{"compound": "Al2InNi4Y", "space_group": "R-3m", "method": "r2SCAN", "V/N [Å3/atom]": 15.6}
{"compound": "CuPt7", "space_group": "Fm-3m", "method": "PET-OMAD-S (machine-learned potential)", "V/N [Å3/atom]": 14.6, "measured": "volume = 14.77 Å³/atom (diffraction)"}
{"compound": "Hf2VNiSi4", "space_group": "Pmm2", "system": "on the lattice of Hf2TiNiSi4", "method": "r2SCAN", "mean nearest-neighbour (NN) spacing [Å]": 2.466, "⟨dNN⟩ (V site, 12-fold coordination) [Å]": 2.786}
{"compound": "CAsF5N2OSe2", "space_group": "P21/c", "method": "LDA", "remark": "doubtful: it includes the strain energy of another functional's geometry", "E_form [eV atom⁻¹]": -1.17}
{"compound": "MoFeO4Cl", "space_group": "P4/nmm", "method": "LDA", "net spin moment [μ_B/atom]": 0.00}
{"compound": "ordered Mg0.5Zn0.25Hg0.25Se", "space_group": "Cm", "system": "-1% uniaxial strain along [100]", "method": "HSE06", "calculated smallest valence-to-conduction band gap at the same k-point [eV]": 2.014, "strain energy Es [meV atom⁻¹]": 0.549, "longitudinal stress in uniaxial tension (+) or compression (−) [GPa]": -0.659}
{"compound": "Ni7Mo", "space_group": "P-6m2", "system": "+0.5% biaxial strain in the (0001) plane", "method": "HSE12s", "V/N [Å3/atom]": 10.9}
{"compound": "Na3Ba3As2Bi", "space_group": "P-62m", "method": "SCAN", "direction-averaged hole mass mh (harmonic mean) [mₑ]": 0.284}
{"compound": "AgAuPt7Pd2", "space_group": "Cm", "system": "+1% biaxial strain in the (010) plane", "method": "EAM (force field)", "strain energy Es [meV atom⁻¹]": 1.788, "half-trace of the in-plane stress tensor (compression negative) [GPa]": 1.847}
{"compound": "silver gallium disulfide (AgGaS2)", "space_group": "R-3m", "system": "+0.75% shear strain between [11-20] and [1-100]", "method": "PBEsol+D3", "remark": "doubtful", "me* [mₑ]": 0.32}
{"compound": "Al7Ti", "space_group": "Fm-3m", "method": "OFR2", "E_form [eV atom⁻¹]": -0.15}
{"compound": "NbVSr2O6", "space_group": "C2/m", "system": "no spin", "method": "HSE06", "remark": "doubtful: it includes the strain energy of another functional's geometry", "energy relative to the ferromagnetically initialized configuration [meV per V atom]": 1322}
{"compound": "C13H11Br2N2Sb", "space_group": "Cm", "method": "r2SCAN", "calculated band gap [eV]": 2.24}
{"compound": "CdZn3O4", "space_group": "P-4m2", "system": "-1.5% biaxial strain in the (001) plane", "method": "PBE0", "calculated smallest valence-to-conduction band gap at the same k-point [eV]": 2.466, "optical transition energy (median) [eV]": 9.560, "measured": "CdZn3O4 (alloy, P63mc): band gap = 2.46 eV (film, near-band-edge luminescence)"}
{"compound": "PdIrSi", "space_group": "P4/nmm", "method": "LDA", "V/N [Å3/atom]": 13.8}
{"compound": "MgNi5Al2", "space_group": "I4/mmm", "system": "on the lattice of MgPt5Al2", "method": "r2SCAN", "remark": "doubtful: the average over energy may be far from the value at the Fermi level itself, and can even change the other way", "electronic density of states near the Fermi level (within about 0.2 eV) [states/eV per atom]": 0.719}
{"compound": "y-YPS", "system": "-1% biaxial strain in the (001) plane", "method": "PBEsol", "V/N [Å3/atom]": 12.6, "measured": "unstrained Y2Si2O7 (P21/m): volume = 12.79 Å³/atom (diffraction)"}
{"compound": "MnIr3", "space_group": "I4/mmm", "system": "spins 120° spiral", "method": "r2SCAN", "net spin moment [μ_B/atom]": 0.00}
{"compound": "Cu3YB2", "space_group": "P6/mmm", "method": "SevenNet-0 (machine-learned potential)", "E_form [eV atom⁻¹]": -0.06}
{"compound": "MgGa2Te4", "space_group": "Aem2", "method": "r2SCAN", "strong-absorption onset (α = 10 μm⁻¹) [eV]": 2.249, "reflectance (589 nm) [%]": 31.13, "refractive index at a wavelength of 589 nm": 3.481, "Im(ñ) at 589 nm": 0.373, "refractive index at a wavelength of 193 nm": 1.572, "Im(ñ) at 193 nm": 2.241}
{"compound": "Pt2NiCo21", "space_group": "Immm", "system": "at 6 GPa", "method": "PBEsol", "longest Ni bond length in the first coordination shell [Å]": 2.470, "ΔV/V [%]": -2.286}
{"compound": "NaBaCoH6", "space_group": "F-43m", "method": "PET-OMat-S (machine-learned potential)", "GH [GPa]": 13.47, "E_VRH [GPa]": 35.65, "single-crystal elastic constant C11 [GPa]": 58.87, "single-crystal elastic constant C12 [GPa]": 20.88, "single-crystal elastic constant C44 [GPa]": 10.68, "VRH Poisson's ratio": 0.323}
{"compound": "Si2H6O2S", "space_group": "Cmcm", "method": "HSE06+D3", "remark": "doubtful: two programs disagree under rVV10", "me* [mₑ]": 0.97}
{"compound": "ordered AlSe0.25S0.75", "space_group": "Cm", "method": "HSE06+D3(BJ)", "calculated band gap [eV]": 2.03}